Task: estimate the HSE06 result for SrB2C8 (Pnna).
Answer: calculated minimum direct band gap 0.55 eV, ρ$_{calc}$ 2.42 g/cm3 and decomposition energy ΔE$_{d}$ (compound minus competing phases) 22 meV atom⁻¹

Q: What does r2SCAN give for NaTiS2 (P63/mmc)?
A: The atomic volume is 18.5 Å³/atom.
Experiment gives NaTiS2 (R-3m) a volume of 17.87 Å³/atom (diffraction).